Simulation summary

* AlNb3 (Fm-3m, #225): GGA-PBEsol Voigt–Reuss–Hill shear modulus 7.23 GPa, Hill-averaged Young's modulus 21.40 GPa, elastic tensor component C11 171.2 GPa, elastic tensor component C12 170.3 GPa, elastic tensor component C44 21.95 GPa, ν_VRH 0.479
* wurtzite ZnO (P63mc, #186): MACE-MPA-0 (machine-learned potential) Voigt–Reuss–Hill shear modulus 40.12 GPa, Hill-averaged Young's modulus 109.2 GPa, elastic tensor component C11 189.8 GPa, elastic tensor component C12 111.6 GPa, elastic tensor component C13 94.10 GPa, elastic tensor component C33 202.2 GPa [measured: shear modulus 46 GPa (wurtzite, single crystal, average computed from measured stiffnesses), Young's modulus 123.5 GPa (bulk reference value, conventional grain size), C11 210 GPa (single crystal), C12 121.1 GPa (single crystal, 300 K), C13 106.1 GPa (300 K), C33 210.9 GPa (single crystal)]
* AlN (P63/mmc, #194): BLYP Voigt–Reuss–Hill shear modulus 152.8 GPa, Hill-averaged Young's modulus 371.7 GPa, energy relative to wurtzite 466.7 meV per atom [measured: AlN (P63mc): shear modulus 137 GPa (ceramic, 298 K, hot-pressed); AlN (phase not stated): Young's modulus 300 GPa (ceramic, solid-phase sintered)]
* BiRuO3 (R3m, #160): MACE-MPA-0 (machine-learned potential) Voigt–Reuss–Hill shear modulus 42.72 GPa, Hill-averaged Young's modulus 114.3 GPa, elastic tensor component C11 179.8 GPa, elastic tensor component C12 97.86 GPa, elastic tensor component C13 85.45 GPa, elastic tensor component C33 163.2 GPa
* Na2Se (P63/mmc, #194): r²SCAN Voigt–Reuss–Hill shear modulus 10.64 GPa, Hill-averaged Young's modulus 28.27 GPa, elastic tensor component C11 51.04 GPa, elastic tensor component C12 40.65 GPa, elastic tensor component C13 13.58 GPa
* antifluorite K2Se: DFT-LDA Voigt–Reuss–Hill shear modulus 9.35 GPa, Hill-averaged Young's modulus 24.35 GPa, elastic tensor component C11 34.22 GPa, elastic tensor component C12 13.75 GPa, elastic tensor component C44 8.80 GPa
* GaAl2P3 (P3m1): PET-MAD-S 1.6 (machine-learned potential) Voigt–Reuss–Hill shear modulus 47.93 GPa, Hill-averaged Young's modulus 119.8 GPa, elastic tensor component C11 153.6 GPa, elastic tensor component C12 47.98 GPa, elastic tensor component C13 37.85 GPa, elastic tensor component C33 163.8 GPa
* GeSSe (P3m1): MACE-MPA-0+D3(BJ) (machine-learned potential) Voigt–Reuss–Hill shear modulus 18.82 GPa, Hill-averaged Young's modulus 49.36 GPa, elastic tensor component C11 127.4 GPa, elastic tensor component C12 53.95 GPa, elastic tensor component C13 13.73 GPa, elastic tensor component C33 44.83 GPa
* CrFeCoCd (F-43m, #216): PET-OMat-S (machine-learned potential) Voigt–Reuss–Hill shear modulus 9.64 GPa, Hill-averaged Young's modulus 28.25 GPa, elastic tensor component C11 139.9 GPa, elastic tensor component C12 129.4 GPa, elastic tensor component C44 14.53 GPa, ν_VRH 0.465
* CsCl-type CsBr (Pm-3m, #221): PET-MAD-S 1.6 (machine-learned potential) Voigt–Reuss–Hill shear modulus 9.85 GPa, Hill-averaged Young's modulus 23.80 GPa, elastic tensor component C11 29.67 GPa, elastic tensor component C12 5.51 GPa, elastic tensor component C44 8.60 GPa, ν_VRH 0.208 [measured: shear modulus 8.8 GPa, Young's modulus 22.2 GPa (polycrystal, 300 K, Hill average computed from single-crystal elastic constants), C11 30.63 GPa (CsCl type, single crystal, 298 K, adiabatic), C12 8.4 GPa (CsCl structure, single crystal, 298 K, adiabatic, ultrasonic), C44 7.5 GPa (CsCl type, single crystal, 298 K), Poisson's ratio 0.26 (cubic, 293 K, polycrystal average from single-crystal data)]
* MgZnO2 (Cmmm, #65): GGA-PBE Voigt–Reuss–Hill shear modulus 35.88 GPa, Hill-averaged Young's modulus 97.37 GPa, ν_VRH 0.357, polycrystalline longitudinal sound velocity 6.400 km/s, polycrystalline shear wave velocity 3.018 km/s
* Ga2AlSbAs2 (P3m1, #156): PET-OMat-S (machine-learned potential) Voigt–Reuss–Hill shear modulus 33.25 GPa, Hill-averaged Young's modulus 82.99 GPa, elastic tensor component C11 103.9 GPa, elastic tensor component C12 32.73 GPa, elastic tensor component C13 26.55 GPa, elastic tensor component C33 114.5 GPa
* CdBeSSe (P3m1): vdW-DF-cx (remark: doubtful) Voigt–Reuss–Hill shear modulus 16.01 GPa, Hill-averaged Young's modulus 38.37 GPa, elastic tensor component C11 63.10 GPa, elastic tensor component C12 35.58 GPa, elastic tensor component C13 6.09 GPa, elastic tensor component C33 18.51 GPa
* CsLuF4 (R-3m, #166): GGA-PBEsol Voigt–Reuss–Hill shear modulus 27.08 GPa, Hill-averaged Young's modulus 70.52 GPa, elastic tensor component C11 92.84 GPa, elastic tensor component C12 49.62 GPa, elastic tensor component C13 35.12 GPa, elastic tensor component C33 109.0 GPa
* Ta3WC4 (R-3m): PET-MAD-S 1.6 (machine-learned potential) Voigt–Reuss–Hill shear modulus 146.9 GPa, Hill-averaged Young's modulus 374.8 GPa, elastic tensor component C11 464.5 GPa, elastic tensor component C12 160.1 GPa, elastic tensor component C13 211.4 GPa, elastic tensor component C33 407.4 GPa
* PtCoFe6 (R-3m): PET-OMat-S (machine-learned potential) Voigt–Reuss–Hill shear modulus 79.51 GPa, Hill-averaged Young's modulus 205.9 GPa, elastic tensor component C11 290.6 GPa, elastic tensor component C12 114.3 GPa, elastic tensor component C13 95.46 GPa, elastic tensor component C33 313.5 GPa